crystal & space group & case & theory & remark & result & experiment \\
\hline
CH4 & I-43m & at 1 GPa & HSE06+D3 & doubtful: the pseudopotential, basis or grid may have caused an error & density 0.666 g/cm³ & - \\
Cd3ZnSTe3 & R3m & +1.5% biaxial strain in the (11-20) plane & DFT-PBEsol & without LO-TO splitting & highest zone-center phonon frequency 261 cm-1 & - \\
InAl5N4As2 & R3, no. 146 & +2.4% isotropic strain within the (0001) plane & GW (G0W0@r²SCAN) & - & calculated band gap 2.0 eV & - \\
SrSiN2 & I-42d, no. 122 & - & PET-OMat-S+D3(BJ) (machine-learned potential) & without LO-TO splitting & highest zone-center phonon frequency 921 cm-1 & - \\
LaPtP & P63/mmc, no. 194 & at the lattice parameters of LaPtAs & DFT-r2SCAN & doubtful & resistivity from phonons at 300 K (in the basal plane) 50.58 μΩ cm; resistivity from phonons at 300 K (along c) 175.7 μΩ cm; electron-phonon coupling constant λ 0.182; electrons' mean free path at 300 K 9.156 nm & - \\
CdS & P42/mnm & - & GAM & - & mean electronic relative permittivity 5.232; long-wavelength refractive index (mean over directions) 2.287 & CdS (P63mc): electronic permittivity 5.32, refractive index 2.44 \\
Ba4SiP & P4/mmm, no. 123 & - & DFT-PBEsol & doubtful & phonon-limited resistivity at 300 K 100 μΩ cm & - \\
Bi2S3 & P21/m, no. 11 & - & DFT-PBEsol & - & lowest optical phonon at the zone centre (negative if imaginary) 40.04 cm⁻¹ & - \\
Hf2V3Pt & R-3m, no. 166 & +1.5% uniaxial strain parallel to [0001] & PET-OMAD-S (machine-learned potential) & - & volume 16 Å³/atom & - \\
Zr2SnS2Se4 & P3m1, no. 156 & - & TASK & - & hole mass (harmonic mean over directions) 0.339 m_e & - \\
MoSnS4 & I-4 & - & DFT (LDA) & - & volume 25 Å³/atom & - \\
Sn3SiO8 & C2/m, no. 12 & - & PET-OMat-S (machine-learned potential) & - & volume 11 Å³/atom & - \\
TaNbC & Fmmm, no. 69 & - & DFT-HSE06 & without LO-TO splitting & highest zone-center phonon frequency 512 cm-1 & - \\
Mg2CdO3 & P-3m1 & - & DFT-r2SCAN & - & lattice constant a 3.080 Å; lattice constant c 7.702 Å; density 5.486 g/cm³; mean distance to the nearest neighbour 2.157 Å; mean distance from Cd to its 6 nearest neighbours 2.325 Å & - \\
InTeI & P-1 & - & r²SCAN+D3(BJ) & - & volume 39 Å³/atom & InTeI (P21/c): volume 38.96 Å³/atom (diffraction) \\
CaNiSiGe2 & I4mm, no. 107 & - & DFT-PBEsol & - & phonon-limited resistivity at 300 K 17 μΩ cm & - \\
NaKH2 & R3m, no. 160 & - & SevenNet-0 (machine-learned potential) & - & formation energy -0.2 eV/atom & - \\
FeNiP & P-62m & +3.6% shear strain between [11-20] and [0001] & PBEsol+DMFT & - & largest lasting moment of a d shell in the paramagnet 1.177 μB; largest instantaneous moment of a d shell 2.032 μB; mass enhancement of the quasiparticles 2.785 & - \\
MgIr3 & Imm2 & - & DFT-HSE06 & - & calculated band gap 0.0 eV & - \\
Ti3Zn2In & P4/mmm, no. 123 & - & SevenNet-0 (machine-learned potential) & without LO-TO splitting & highest zone-center phonon frequency 233 cm-1 & - \\
BaPt4Au & P-6m2, no. 187 & - & HSE12s & - & volume 20 Å³/atom & - \\
InGaPSb & Pmm2, no. 25 & +1.5% uniaxial strain parallel to [100] & DFT-HSE06 & without LO-TO splitting & highest zone-center phonon frequency 319 cm-1 & - \\
Na2InSbI6 & R3 & - & DFT-r2SCAN & - & hole mass (harmonic mean over directions) 0.310 m_e & - \\
SiGeO4 & I41md, no. 109 & - & DFT (LDA) & - & calculated band gap 3.2 eV & - \\
Mg3Pt6Co2Ni & C2/m, no. 12 & - & PBEsol+SOC & - & density of states within about 0.4 eV of the Fermi level 0.919 states/eV per atom; largest spin moment on one atom 1.806 μB; largest orbital moment on one atom, in size 0.132 μB & - \\
P2OSeS & P1, no. 1 & at the lattice parameters of As2OSeS & DFT-PBEsol & doubtful: the cells may differ in a second way, such as a distortion that only some of them made, so their differences needn't come from the stated change & calculated smallest direct gap 1.154 eV & - \\
InAl4P2Sb3 & Cm & - & PET-OMat-S (machine-learned potential) & - & transverse speed of sound in a polycrystal 2.755 km/s; elastic Debye temperature 304.4 K & - \\
GeO2 & I4/m, no. 87 & - & DFT-r2SCAN & - & lowest optical phonon at the zone centre (negative if imaginary) 142.3 cm⁻¹ & - \\
Mg6CuGa2 & P-62m, no. 189 & - & DFT-HSE06 & doubtful: it includes the strain energy of another functional's geometry & formation energy -0.1 eV/atom & - \\
NaAlS2 & P-3m1, no. 164 & - & PET-OMat-S (machine-learned potential) & - & formation energy -1.2 eV/atom & - \\
Fe3Al2Ge & P-3m1 & on the lattice of Fe3Al2Si & DFT-PBEsol & - & mean distance to the nearest neighbour 2.404 Å; mean distance from the Ge site to its 8 nearest neighbours 2.411 Å & - \\
SrMn2Bi2 & I4/mmm & at 0.5 GPa & DFT-HSE06 & - & calculated band gap 0.5 eV & - \\